Simulation summary

CaRb$_{2}$H$_{4}$ (I4/mmm, No. 139) by HSE06@PBE → theoretical direct band gap 4.465 eV
NbZrSi$_{2}$ (Pmmm, No. 47), pressurized to 2.5 GPa by PBE → density of states within about 0.2 eV of the Fermi energy 0.560 states/eV per atom
Ga$_{2}$MnHf (Cmmm, No. 65) by PBE → net magnetic moment μ 0.6 μB/atom
NbAgS$_{3}$ (R3c, No. 161) by PBEsol (remark: doubtful: the gap is so narrow that the bands may be inverted) → hole conductivity effective mass (directional harmonic mean) 0.788 m0
Al$_{2}$InBN$_{4}$ (P3m1, No. 156) by MACE-MPA-0 (machine-learned potential) → enthalpy of formation -0.6 eV/atom
wurtzite zinc sulfide (P6$_{3}$mc, No. 186), uniaxial strain ε = -1.5% along [1$\bar{1}$00] by GLLB-SC → electron effective mass m* 0.20 m0 [experiment: unstrained ZnS (P63mc): electron mass 0.28 m_e (experimental value quoted from Madelung's 1992 compilation)]
Sr$_{3}$AsSb (Pm$\bar{3}$m, No. 221), pressurized to 2 GPa by HSE06 → theoretical direct band gap 0.938 eV
HgY (Pm$\bar{3}$m, No. 221), -2% (001) biaxial strain by LDA (VWN) → density of states within about 0.2 eV of the Fermi energy 1.178 states/eV per atom, average Fermi velocity 3.177 10⁵ m/s
Ce2InO2 (I4/mmm) by SevenNet-0 (machine-learned potential) → elastic tensor component C$_{44}$ 37.44 GPa, ν$_{H}$ 0.285, polycrystalline P-wave velocity 4.250 km/s, speed of sound (shear waves, polycrystal) 2.332 km/s, θ$_{D}$ from the mean sound velocity 280.0 K
Ga$_{3}$InO$_{6}$ (R3, No. 146) by PBEsol → D$_{calc}$ 6.708 g/cm³, nearest-neighbor distance averaged over all atoms 1.956 Å, unit-cell parameter a 5.131 Å, cell parameter along the c axis 13.68 Å, mean distance between the gallium site and the 6 closest atoms 2.015 Å
GaPb (I$\bar{4}$m2, No. 119) by MACE-MPA-0 (machine-learned potential) → volume per atom 27 Å3/atom
LaKO2 (P63/mmc) by SCAN → electron effective mass m* 0.58 m0
Ag$_{3}$SCl (R3, No. 146) by PET-MAD-S 1.6 (machine-learned potential) (remark: without LO-TO splitting) → highest-frequency Γ mode without LO–TO splitting 281 1/cm
Al$_{2}$PAs (Cm, No. 8), +0.8% (001) biaxial strain by PBE → volume per atom 22 Å3/atom
SnPbAu$_{4}$P$_{4}$ (Amm2, No. 38) by PBE → D$_{calc}$ 9.614 g/cm³, nearest-neighbor distance averaged over all atoms 2.411 Å, unit-cell parameter a 11.32 Å, length of lattice vector b 3.283 Å, cell parameter along the c axis 11.51 Å, average distance from the Sn site to the atoms in its nearest-neighbour shell 2.866 Å
Mg2SnPI3 (P4/mmm) by SevenNet-l3i5 (machine-learned potential) → enthalpy of formation -0.6 eV/atom
GeMoCSn (R3m, No. 160) by LDA → volume per atom 17 Å3/atom
aluminum nitride, atomically thin sheet by PBEsol → conduction band minimum below the vacuum level 2.4 eV
Cu2CdSnTe4 (I-42m) by PET-OMAD-S (machine-learned potential) → volume per atom 30 Å3/atom
GeSi5N8 (Pm), +2% uniaxial strain along [010], other dimensions held by PBE → nearest-neighbor distance averaged over all atoms 1.756 Å, distance from germanium to the closest atom in its first coordination shell 1.828 Å, longest Ge–neighbour distance in the first coordination sphere 1.853 Å
Cu6FeGeS8 (F-43m), -2.4% biaxial strain in the (001) plane by PBEsol → D$_{calc}$ 4.644 g/cm³, nearest-neighbor distance averaged over all atoms 2.217 Å, distance from iron to the closest atom in its first coordination shell 2.169 Å, longest Fe–neighbour distance in the first coordination sphere 2.169 Å, strain component in the direction normal to (001) 3.456 %
HfSSe (P3m1, No. 156) by rVV10 (remark: without LO-TO splitting) → highest-frequency Γ mode without LO–TO splitting 291 1/cm
Sn$_{3}$Si$_{3}$C$_{4}$Ge$_{2}$ (Cm, No. 8), +1% (001) biaxial strain by PBEsol → volume per atom 16 Å3/atom
AlVLa$_{2}$O$_{6}$ (P4/mmm, No. 123) by MACE-MPA-0 (machine-learned potential) → G$_{VRH}$ 85.82 GPa, polycrystalline Young's modulus (Hill) 222.7 GPa, elastic tensor component C$_{11}$ 301.5 GPa, elastic tensor component C$_{12}$ 130.2 GPa, elastic tensor component C$_{13}$ 129.8 GPa, elastic tensor component C$_{33}$ 270.4 GPa
lanthanum aluminate (I4/mcm, No. 140) by SevenNet-0+D3(BJ) (machine-learned potential) → volume per atom 11 Å3/atom [experiment: LaAlO3 (Pm-3m): volume 11.11 Å³/atom (diffraction)]
ReMo$_{3}$S$_{4}$Te$_{4}$ (Pm, No. 6), pressurized to 2 GPa by rev-vdW-DF2 → volume per atom 20 Å3/atom
anduoite (ruthenium diarsenide) by r2SCAN0 → theoretical band gap 1.9 eV [experiment: optical gap 0.8 eV (powder, 295 K, approximate, diffuse reflectance)]
Mn$_{2}$SiGe (P2$_{1}$, No. 4) by PBE → theoretical band gap 0.0 eV
γ-pentatantalum trisilicide, -1% (0001) biaxial strain by PBE → volume per atom 16 Å3/atom [experiment: unstrained Ta5Si3 (I4/mcm): volume 15.44 Å³/atom (diffraction)]
tungsten disulfide, atomically thin sheet, uniaxial Δa/a$_{0}$ = +1%, with a the shortest lattice vector by r²SCAN (remark: without LO-TO splitting) → highest-frequency Γ mode without LO–TO splitting 434 1/cm
SnGe6C (P3m1) by r²SCAN → volume per atom 21 Å3/atom
NbTaK$_{2}$O$_{6}$ (Fm$\bar{3}$m, No. 225), pressurized to 7.5 GPa by HSE06@PBE → theoretical band gap 3.8 eV [experiment: KTa0.5Nb0.5O3 (alloy) at ambient pressure: band gap 3.6 eV]